DFT results

Within hybrid DFT (HSE06), InAlBN<sub>3</sub> [P3m1] is found to have a theoretical electronic band gap of 0.70 eV.

Ta<sub>3</sub>CN<sub>2</sub> [R32] was studied in DFT (r2SCAN), where its theoretical electronic band gap equals 0.00 eV.

Within DFT-PBEsol, bismuth phosphate (BiPO<sub>4</sub>) [Cmcm] (pressure: 12 GPa) is found to have a theoretical electronic band gap of 3.89 eV. As measured, BiPO4 (phase not stated) at ambient pressure has an optical gap of 4.2 eV (Tauc-type extrapolation, hydrothermal powder, UV-Vis diffuse reflectance).

Within DFT-PBEsol, Pb<sub>2</sub>ZnS<sub>2</sub>Se [P3m1] is found to have a theoretical electronic band gap of 0.00 eV.

Within LAK, CSi<sub>7</sub> [Amm2] ((100) biaxial strain, ε<sub>∥</sub> = +2.4%, ε<sub>⊥</sub> = 0) is found to have a theoretical electronic band gap of 0.00 eV.

Within HSE06@PBE, Cs<sub>6</sub>OCl<sub>4</sub> [R-3c] is found to have a theoretical electronic band gap of 3.34 eV.

Within DFT-PBE, CuGe2SnTe5 [P3m1] is found to have a theoretical electronic band gap of 0.00 eV.

Within DFT (r2SCAN), bismuth cobaltite (BiCoO<sub>3</sub>) [R3c] is found to have a theoretical electronic band gap of 0.54 eV. When BiCoO3 (tetragonal perovskite, P4mm) is measured, the band gap is 1.7 eV (powder, soft X-ray emission and absorption).

tetragonal molybdenum dioxide was studied in optB86b-vdW, where its theoretical electronic band gap equals 0.00 eV.

niobium nitride (NbN) [I4<sub>1</sub>md] ((100)-plane biaxial strain: +2%) was studied in HSE06@PBE, where its theoretical electronic band gap equals 0.94 eV. When unstrained NbN (δ, cubic, Fm-3m) is measured, the band gap is 0 eV (a metal, no gap).

RbLaF<sub>4</sub> [R-3m] ((0001)-plane biaxial strain: +1.6%) was studied in GW (G0W0@PBE) (remark: doubtful), where its theoretical electronic band gap equals 13.74 eV.

Within HSE06@PBE, 4H-SiC [P63mc] (+1.2% shear strain between [11-20] and [1-100]) is found to have a theoretical electronic band gap of 3.10 eV. Measurements on unstrained SiC (4H, P63mc) find a band gap of 3.26 eV (indirect).